Calculated properties

Si4C3Ge (Pm, no. 6) by r²SCAN -> lattice constant a 6.635 Å, lattice constant b 3.225 Å, lattice constant c 9.818 Å
SnPt2La5 (Fmmm, no. 69) by r²SCAN -> lattice constant a 11.70 Å, lattice constant b 11.70 Å, lattice constant c 13.95 Å
β-AgMgSb by r²SCAN -> lattice constant a 4.394 Å, lattice constant c 6.898 Å, density 6.333 g/cm³, mean distance to the nearest neighbour 2.892 Å, mean distance from Sb to its 9 nearest neighbours 3.000 Å
rhombohedral perovskite GaLaO3, tin substituting for gallium, 1-in-8 replacement by r²SCAN -> lattice constant a 5.594 Å, lattice constant c 13.50 Å, mean distance from the doped site to its 6 nearest neighbours 2.106 Å, change in volume per atom 3.444 %
TiCl2, scandium substituting for titanium in a sheet, 1-in-12 replacement by r²SCAN -> lattice constant a 3.280 Å, height between the outermost atoms 3.205 Å, mean distance from the doped site to its 6 nearest neighbours 2.523 Å, change in area per atom 0.956 %
In4Al3P5Sb2 (Cm) by r²SCAN -> lattice constant a 18.15 Å, lattice constant b 4.172 Å, lattice constant c 10.24 Å
NiFeTe, cobalt substituting for iron in a sheet, 1-in-8 replacement by r²SCAN -> lattice constant a 4.030 Å, height between the outermost atoms 4.581 Å, mean distance from the doped site to its 13 nearest neighbours 2.688 Å, change in area per atom -0.154 %
Mn2B (I4/mcm, no. 140) by GGA-PBEsol -> lattice constant a 5.010 Å, lattice constant c 4.063 Å; vs experiment: a = 5.15, c = 4.21 Å (CuAl2 type (C16))
sulvanite-type VCu3Te4 (P-43m, no. 215) by r²SCAN -> lattice constant a 5.906 Å; vs experiment: a = 5.859 Å (powder)
fluorite-type Sn2Pt, gold substituting for platinum, 1-in-8 replacement by r²SCAN -> lattice constant a 6.514 Å, mean distance from the doped site to its 8 nearest neighbours 2.872 Å, change in volume per atom 1.397 %
Ni2Pt3Co2 (R3m, no. 160) by GGA-PBEsol -> lattice constant a 2.645 Å, lattice constant c 44.24 Å
Bi2Sr2O7 (Imma, no. 74) by r²SCAN -> lattice constant a 7.813 Å, lattice constant b 10.81 Å, lattice constant c 7.892 Å
Al4InPt3Ca2 (P-4m2, no. 115) by r²SCAN -> lattice constant a 4.233 Å, lattice constant c 10.91 Å
wadsleyite (Mg2SiO4), gallium substituting for silicon, 1-in-4 replacement by HSE -> lattice constant a 5.750 Å, lattice constant b 11.56 Å, lattice constant c 8.310 Å, mean distance from the doped site to its 4 nearest neighbours 1.858 Å, change in volume per atom 2.662 %
Au8Ir (I4/mmm, no. 139), copper substituting for gold (next to 11 Au and 1 Ir), x_Cu = 4.17% by r²SCAN -> lattice constant a 8.610 Å, lattice constant c 4.110 Å, mean distance from the doped site to its 12 nearest neighbours 2.852 Å, change in volume per atom -1.060 %
wurtzite BP by r²SCAN -> lattice constant a 3.191 Å, lattice constant c 5.295 Å
IrAl3 (P63/mmc), Hf substituting for Ir, 5.56% Hf by r²SCAN -> lattice constant a 4.285 Å, lattice constant c 7.806 Å, mean distance from the doped site to its 11 nearest neighbours 2.691 Å, change in volume per atom 1.501 %
SnBaO3 (Imma, no. 74), strontium substituting for barium, 1-in-6 replacement by GGA-PBEsol -> lattice constant a 5.810 Å, lattice constant b 8.201 Å, lattice constant c 5.834 Å, mean distance from the doped site to its 12 nearest neighbours 2.881 Å, change in volume per atom -0.805 %
eta-Cu2Ti4O by r²SCAN -> lattice constant a 11.39 Å; vs experiment: a = 11.435 Å (X-ray and neutron powder diffraction)
CuSrAs (P6_3/mmc, no. 194), lead substituting for copper, 1-in-8 replacement by r²SCAN -> lattice constant a 4.287 Å, lattice constant c 8.820 Å, mean distance from the doped site to its 3 nearest neighbours 2.785 Å, change in volume per atom 4.922 %
CrScNa2Se4 (P2/m, no. 10), arsenic substituting for selenium (next to 1 Cr, 3 Na and 2 Sc), 1-in-16 replacement by r²SCAN -> lattice constant a 6.651 Å, lattice constant b 3.811 Å, lattice constant c 7.243 Å, mean distance from the doped site to its 6 nearest neighbours 2.815 Å, change in volume per atom 0.122 %
NbCu3Se3Te (R3m, no. 160), antimony substituting for tellurium, 1-in-4 replacement by r²SCAN -> lattice constant a 8.180 Å, lattice constant c 9.787 Å, change in volume per atom -0.111 %
In2AsBi (P-4m2) by r²SCAN -> lattice constant a 4.535 Å, lattice constant c 6.471 Å
AgSO4 (P-1, no. 2), chlorine substituting for sulfur, 1-in-6 replacement by r²SCAN -> lattice constant a 4.753 Å, lattice constant b 4.765 Å, lattice constant c 8.259 Å, mean distance from the doped site to its 4 nearest neighbours 1.452 Å, change in volume per atom 0.977 %
cubic perovskite MoBaO3, sodium substituting for barium, x_Na = 25% by r²SCAN -> lattice constant a 3.999 Å, mean distance from the doped site to its 12 nearest neighbours 2.827 Å, change in volume per atom -2.900 %
In2PtY6 (P-62m, no. 189) by r²SCAN -> lattice constant a 8.696 Å, lattice constant c 3.882 Å
Sc6CN2, (100)-cut slab, ~14 Å thick, indexed on the ordered crystal's axes by GGA-PBEsol -> lattice constant a 3.226 Å, lattice constant b 6.510 Å, mean distance to the nearest neighbour 2.192 Å, height between the outermost atoms 11.44 Å
ordered Cd0.2Zn0.8O (I-4m2, no. 119), gallium substituting for cadmium, 1-in-5 replacement by r²SCAN -> lattice constant a 3.284 Å, lattice constant c 23.10 Å, mean distance from the doped site to its 4 nearest neighbours 1.879 Å, change in volume per atom -1.008 %
CaMg6Cu6 (C2/m), Fe substituting for Cu (site 2 of 2), 1 in 12 by r²SCAN -> lattice constant a 10.59 Å, lattice constant b 9.184 Å, lattice constant c 5.159 Å, mean distance from the doped site to its 10 nearest neighbours 2.702 Å, change in volume per atom 0.539 %
4Hc-TaSe2 (P6_3mc, no. 186), chromium substituting for tantalum (site 1 of 2), 1-in-12 replacement by rVV10 -> lattice constant a 3.488 Å, lattice constant c 25.79 Å, mean distance from the doped site to its 6 nearest neighbours 2.562 Å, change in volume per atom -0.533 %
Sr2In2Bi2As (C2/m) by r²SCAN -> lattice constant a 12.97 Å, lattice constant b 4.316 Å, lattice constant c 8.607 Å
La6Ge3I5 (P-1, no. 2), selenium substituting for iodine (site 2 of 3), 1-in-10 replacement by r²SCAN -> lattice constant a 4.475 Å, lattice constant b 10.05 Å, lattice constant c 12.13 Å, mean distance from the doped site to its 3 nearest neighbours 2.915 Å, change in volume per atom 0.189 %